{"formula": "marcasite-type ruthenium diarsenide", "sg": "Pnnm", "case": "uniaxial strain ε = +0.5% along [010]", "xc": "WC", "strain energy per atom [meV atom⁻¹]": 0.459, "uniaxial normal stress (compression negative) [GPa]": 1.739}
{"formula": "α-tungsten(VI) oxide", "sg": "P4/nmm", "xc": "HSE06", "computed band gap E_g [eV]": 1.65, "measured": "WO3 (monoclinic, P21/c): band gap = 2.8 eV"}
{"formula": "orthorhombic CoFePtNi", "sg": "Pmmm", "xc": "r2SCAN+rVV10", "density of states within about 0.2 eV of the Fermi energy [states/eV per atom]": 0.497, "average electron speed at the Fermi level [10⁵ m/s]": 4.364, "spin polarisation near the Fermi level [%]": -38.82, "maximum local spin moment [μ_B]": 3.183}
{"formula": "Sb2SSeI2", "case": "2D sheet, in-plane ε_xx = ε_yy = +3%", "xc": "PBE+D3", "electron affinity (EA) [eV]": 4.47}
{"formula": "orthorhombic ordered In0.5Ga0.5P0.5As0.5", "sg": "Pmm2", "case": "+0.75% (001) biaxial strain", "xc": "MACE-MPA-0+D3(BJ) (machine-learned potential)", "strain energy per atom [meV atom⁻¹]": 0.658, "average in-plane stress (tensile positive) [GPa]": 0.568}
{"formula": "trigonal ordered NbS0.25Se1.75", "sg": "P3m1", "case": "ε_biax = -3% in the (0001) plane, all other strains zero", "xc": "PBE+D3(BJ)", "density of states within about 0.4 eV of the Fermi energy [states/eV per atom]": 0.671, "strain energy per atom [meV atom⁻¹]": 25.52, "average in-plane stress (tensile positive) [GPa]": -6.757}
{"formula": "monoclinic LuGa3O6", "sg": "Cm", "xc": "MACE-MPA-0+D3(BJ) (machine-learned potential)", "V/N [Å³ per atom]": 11.8}
{"formula": "tetragonal ordered CdSe0.75Te0.25", "sg": "P4/mmm", "xc": "rev-vdW-DF2", "crystal density [g/cm³]": 6.904, "mean distance to the closest neighbouring atom [Å]": 2.834, "cell parameter a [Å]": 4.107, "c [Å]": 11.61, "mean Cd-site bond distance (CN = 6) [Å]": 2.904}
{"formula": "trigonal ordered In0.25Ga0.75Se0.5S0.5", "sg": "P3m1", "case": "uniaxial strain ε = +2% along [11-20]", "xc": "LDA", "harmonic average of the effective mass of holes over crystal directions [m0]": 0.199}
{"formula": "tetragonal LaB2C2", "sg": "P4/mbm", "case": "+1.5% strain along [110], no Poisson relaxation", "xc": "PET-OMAD-S (machine-learned potential)", "strain energy per atom [meV atom⁻¹]": 3.985, "uniaxial normal stress (compression negative) [GPa]": 7.005}
{"formula": "trigonal PbSi2C2Sn", "sg": "P3m1", "xc": "PBEsol", "V/N [Å³ per atom]": 17.3}
{"formula": "tetragonal SrFCl", "sg": "P4/nmm", "xc": "LDA", "elastic stiffness constant C33 [GPa]": 92.81, "elastic stiffness constant C44 [GPa]": 32.22, "Poisson's ratio ν_H in the Hill approximation": 0.294, "longitudinal wave velocity of the polycrystalline aggregate [km s⁻¹]": 4.964, "transverse acoustic velocity v_T in polycrystalline form [km s⁻¹]": 2.680, "Debye temperature from elastic wave velocities [K]": 337.4, "measured": "C33 = 76.8 GPa (ultrasonic and Brillouin scattering), C44 = 28.7 GPa (ultrasonic and Brillouin scattering)"}